DFT results

Within SevenNet-0 (machine-learned potential), orthorhombic RuZrSi [Pnma] (+2.4% uniaxial deformation along [001]) is found to have a mean atomic volume of 16.4 Å³/atom. As measured, unstrained RuZrSi (P-62m) has a volume of 15.78 Å³/atom (diffraction).
Within LDA, tetragonal SnAuMn₂S₄ [I4̄2m] (remark: doubtful: it includes the strain energy of another functional's geometry) is found to have a ΔEf of -0.26 eV/atom.
cubic Co₂ZrEr [Fm3̄m] (biaxial ε∥ = -1.5%, (110) plane) was studied in GGA-PBEsol, where its D_calc equals 9.797 g/cm³, its average nearest-neighbor distance equals 2.717 Å, its smallest first-neighbour distance of cobalt equals 2.714 Å, its longest Co bond length in the first coordination shell equals 2.780 Å and its out-of-plane strain ε⊥ for the (110) orientation equals 1.458 %.
orthorhombic Cu₃Ni₂Co₂ [Imm2] (-1% uniaxial deformation along [001]) was studied in MACE-MPA-0 (machine-learned potential), where its strain energy equals 0.813 meV per atom and its axial stress under uniaxial loading (tensile positive) equals -2.338 GPa.
Within HSE, orthorhombic GaZnF₅ [Immm] (+3% [100] uniaxial strain, lateral dimensions fixed) is found to have an average nearest-neighbor distance of 1.892 Å, a smallest first-neighbour distance of fluorine of 1.887 Å and a longest F bond length in the first coordination shell of 1.912 Å.
Within PET-OMat-S (machine-learned potential), tetragonal Ga₄Pd₃RuSr₂ [P4̄m2] is found to have an incompressibility of 79 GPa.
C18H10Cl2O2S2 [P-1] (-1.5% uniaxial strain along [100]) was studied in r²SCAN+D3(BJ) (remark: doubtful: the cell isn't fully relaxed), where its electron effective mass m* equals 6.29 m₀.
Within GGA-PBEsol, tetragonal Pd₆ScSb [P4/mmm] (biaxial ε∥ = +2.4%, (100) plane) is found to have a mean atomic volume of 16.1 Å³/atom.
Within r²SCAN, ZnTe [P63mc] is found to have a mean atomic volume of 28.6 Å³/atom. When ZnTe (F-43m) is measured, the volume is 28.22 Å³/atom (diffraction).
Within GGA-PBEsol, rhombohedral Ge₂Pb₉C₅ [R3m] is found to have a mean atomic volume of 21.5 Å³/atom.
hexagonal CuAgNa₂Te₂ [P6̄m2] was studied in r²SCAN50, where its theoretical bandgap energy equals 3.67 eV.
Within LDA, orthorhombic C₅H₃I₂N [Fmm2] (external pressure of 3 GPa) (remark: doubtful) is found to have a hole eff. mass (directional harmonic avg.) of 0.691 m₀.
Within PET-OMat-S (machine-learned potential), orthorhombic CdV₅C₂ [Immm] is found to have a mean atomic volume of 12.2 Å³/atom.
Within TM, tetragonal Mn₂CoSc₃ [P4/mmm] is found to have a DOS within ~0.2 eV of EF of 0.996 states/eV per atom, a spin polarization near EF of -56.76 % and a maximum atom-resolved spin moment of 2.486 Bohr magnetons.
hexagonal ZrRbBr₃ [P6₃/mmc] was studied in GGA-PBEsol, where its DOS within ~0.2 eV of EF equals 0.575 states/eV per atom.
orthorhombic AlIn₄P₄Sb [Imm2] (external pressure of 1 GPa) was studied in LDA (remark: doubtful: the gap is so narrow that the bands may be inverted), where its hole eff. mass (directional harmonic avg.) equals 0.104 m₀.
Within SOGGA, Cs2Lu2Bi2S [I4/mmm] (remark: doubtful: it includes the strain energy of another functional's geometry) is found to have a ΔEf of -0.98 eV/atom.
Within PET-OMat-S (machine-learned potential), tetragonal Au₄PtSc₅ [P4/mmm] is found to have an incompressibility of 106 GPa.
monoclinic CrKO₂ [C2/m] was studied in GGA-PBEsol, where its maximum atom-resolved spin moment equals 2.708 Bohr magnetons.
Li2TlAsS4 [I-42m] (+1% biaxial strain in the (100) plane) was studied in GGA-PBEsol, where its median ħω of optical transitions equals 4.925 eV, its strain energy equals 0.477 meV per atom and its average of the two in-plane principal stresses (tension taken as positive) equals 0.427 GPa.
Within GLLB-SC, monoclinic Al₂SSe₂ [Cc] (-0.5% uniaxial deformation along [001]) is found to have a hole eff. mass (directional harmonic avg.) of 0.935 m₀.
Within GGA-PBEsol, cubic Co₄RuZr [F4̄3m] (+2% (001) biaxial strain, out-of-plane dimension fixed) is found to have an average nearest-neighbor distance of 2.513 Å, a smallest first-neighbour distance of cobalt of 2.378 Å and a longest Co bond length in the first coordination shell of 2.411 Å.
Within r²SCAN, RuNiPt5Al [Pmm2] is found to have a mean atomic volume of 14.4 Å³/atom.
trigonal MoTaSSe₃ [P3m1] was studied in HSE (remark: doubtful: it includes the strain energy of another functional's geometry), where its ΔEf equals -0.70 eV/atom.
rhombohedral Zn₃Pt₅ [R3̄m] (lattice parameters set to Pt₅Au₃ values) was studied in r²SCAN (remark: doubtful), where its DOS within ~0.2 eV of EF equals 0.443 states/eV per atom.
Within r²SCAN, tetragonal Hg₂CdMgSe₄ [I4̄2m] is found to have a theoretical minimum direct band gap of 0.638 eV.
ζ′-SnAu₅ (biaxial ε∥ = -3%, (0001) plane) was studied in HSE (remark: doubtful: the k-mesh, or the interpolation on it, may be too coarse), where its DOS within ~0.2 eV of EF equals 0.195 states/eV per atom and its strain energy equals 21.61 meV per atom.
Within GGA-PBEsol, tetragonal AgGdLa₂ [I4/mmm] is found to have a DOS within ~0.2 eV of EF of 1.426 states/eV per atom, a spin polarization near EF of -11.11 % and a maximum atom-resolved spin moment of 7.073 Bohr magnetons.
monoclinic CuBS₂ [P2₁] (-0.75% uniaxial deformation along [001]) was studied in LDA, where its theoretical minimum direct band gap equals 1.199 eV. In experiments on CuBS2 (I-42d), the optical gap is 3.61 eV (at an unstated temperature, by diffuse reflectance, on a powder).
Within GGA-PBEsol, La3In3ZrTe8 [R-3m] is found to have a mean atomic volume of 35.5 Å³/atom.
Within r²SCAN+D3(BJ)-ATM, C51H33Cl3O4S4 [P1] (at 2 GPa) (remark: doubtful: the cell isn't fully relaxed) is found to have a hole eff. mass (directional harmonic avg.) of 3.833 m₀.
L12 Pt₃Cr [Pm3̄m] (+3% (110) biaxial strain, out-of-plane dimension fixed) was studied in PBEsol+DMFT, where its maximum dynamically screened moment of a d shell in the paramagnetic state equals 3.690 Bohr magnetons and its max. instantaneous d moment equals 3.898 Bohr magnetons.